{"formula": "BaZrO3", "sg": "I4/mcm", "xc": "rigid-ion Morse (force field)", "remark": "doubtful", "atomic volume [A^3/atom]": 14.8, "experimental value": "BaZrO3 (Pm-3m): volume 14.73 Å³/atom (diffraction)"}
{"formula": "Sc2O", "sg": "P6_3mc", "xc": "MACE-MPA-0 (machine-learned potential)", "atomic volume [A^3/atom]": 15.7}